Simulation summary

## ScGaN2 [Pmc21]
GGA-PBEsol results
atomic volume: 12.7 Å³/atom

## Rb12IClBr10 [C2/m], at 4.5 GPa
r²SCAN results
longest I–X distance (X = first-shell neighbor): 3.930 Å
volume strain ε$_{V}$: -15.72 %

## trigonal InAlSb$_{2}$ [P3m1, No. 156], biaxially strained by -0.5% in the (0001) plane
PET-OMAD-S+D3(BJ) (machine-learned potential) results
remark: without LO-TO splitting
highest phonon wavenumber at q = 0 (without LO–TO splitting): 311 cm-1

## zinc monoxide
GGA-PBE results
atomic volume: 12.3 Å³/atom
experimental value: volume 11.90 Å³/atom (293 K, diffraction)

## tetragonal Zr$_{4}$CrN$_{5}$ [I4/m, No. 87]
r²SCAN results
atomic volume: 11.6 Å³/atom

## Al4P2AsSb [R3m]
GFN1-xTB (tight binding) results
incompressibility: 69 GPa

## orthorhombic Ti$_{2}$SiO [Cmmm, No. 65]
TPSS results
density of states N(E) averaged over approximately E$_{F}$ ± 0.2 eV: 0.337 states/eV per atom
average Fermi velocity: 3.506 10⁵ m/s

## CaIn2 [P63/mmc]
GGA-PBEsol results
atomic volume: 26.0 Å³/atom

## 1T-HfSe2 [P-3m1]
GW (G0W0 from PBE) results
computed band gap E$_{g}$: 0.94 eV
experimental value: band gap 1.13 eV (n-type)

## monoclinic WMoSe$_{2}$Te$_{2}$ [P2$_{1}$/m, No. 11], +2.25% [100] uniaxial strain
PBE+D3(BJ) results
density of states N(E) averaged over approximately E$_{F}$ ± 0.4 eV: 0.337 states/eV per atom
ΔE vs. the undeformed cell: 4.946 meV/atom
stress along the uniaxial loading direction (positive for tension): 2.996 GPa

## Ni3Ag2CuSn2 [Pmm2]
GGA-PBEsol results
ΔE$_{f}$: -0.06 eV per atom

## LaLuAl2O6 [R32]
GGA-PBE results
lowest ω$_{opt}$(Γ) (< 0 if imaginary): -110.1 cm-1

## orthorhombic InAlN$_{2}$ [Pmc2$_{1}$, No. 26], biaxially strained by +0.8% in the (001) plane
HSE06@PBE results
computed minimum direct band gap: 2.289 eV
experimental value: Al0.5In0.5N (alloy, wurtzite, P63mc): optical gap 2.56 eV (film, sputtered on sapphire, degenerate n-type 10^20-10^21 cm-3, Burstein-Moss shifted)

## trigonal barium hafnium sulfide [P3m1, No. 156]
WC results
computed minimum direct band gap: 1.655 eV

## trigonal SnReS$_{2}$Se$_{2}$ [P3m1, No. 156], -1% [11$\bar{2}$0] uniaxial strain
PBE+D3(BJ) results
N(E$_{F}$): 0.482 states/eV per atom
ΔE vs. the undeformed cell: 0.177 meV/atom
stress along the uniaxial loading direction (positive for tension): -0.539 GPa

## orthorhombic tin(II) oxide [Pmn2$_{1}$, No. 31]
LDA results
hole effective mass (harmonic mean over directions): 0.851 m0

## tetragonal indium monobismuthide [P4/nmm, No. 129], uniaxially strained by +2.4% along [001], zero transverse strain
GGA-PBEsol results
remark: doubtful
average Fermi velocity: 6.690 10⁵ m/s

## orthorhombic Cu$_{3}$NbTe$_{2}$S$_{2}$ [Cmm2, No. 35], fixed Cu$_{3}$NbSe$_{2}$S$_{2}$ cell
rSCAN results
remark: doubtful
conduction-band effective mass: 0.95 m0

## trigonal SrCd$_{2}$As$_{2}$ [P$\bar{3}$m1, No. 164]
GGA-PBEsol results
atomic volume: 25.0 Å³/atom

## Sn4Si4Te9S3 [P1]
LAK results
hole effective mass (harmonic mean over directions): 0.731 m0

## ZrSSe, atomically thin sheet, in-plane ε$_{xx}$ = ε$_{yy}$ = +3%
GFN1-xTB (tight binding) results
conduction-band effective mass: 1.27 m0

## orthorhombic W$_{4}$Ag [Fmmm, No. 69], biaxially strained by -1.2% in the (001) plane
GGA-PBE results
computed band gap E$_{g}$: 0.00 eV

## orthorhombic TaNb$_{2}$P$_{3}$ [Immm, No. 71]
GGA-PBE results
atomic volume: 16.3 Å³/atom

## Cu2NiSe3 [P-6m2], at 1.5 GPa
rVV10 results
density of states N(E) averaged over approximately E$_{F}$ ± 0.4 eV: 0.655 states/eV per atom
spin polarization near the Fermi level: -12.82 %
maximum site-projected spin moment: 0.359 μB